First-principles data

chalcopyrite CuGaTe2 (space group I-42d) (on the r2SCAN+rVV10 structure) was studied in PBE0, where its calculated minimum direct energy gap equals 1.99 eV. In experiments on it, the band gap is 1.24 eV (chalcopyrite, direct).

cubic Laves phase LuAl2 (space group Fd-3m) was studied in r2SCAN0, where its a-axis length equals 7.718 Å. When it is measured, a = 7.743 Å (X-ray diffraction).

Within r2SCANh, Cu2NiSn (space group Fm-3m) is found to have a volume of 13.4 A^3/atom. Experiment gives it a volume of 13.26 Å³/atom (diffraction).

Li (space group Im-3m) was studied in r2SCAN+rVV10, where its cohesion energy equals 1.62 eV per atom. Experimentally, it has a cohesive energy of 159.3 kJ/mol (β (bcc, A2), enthalpy of atomisation).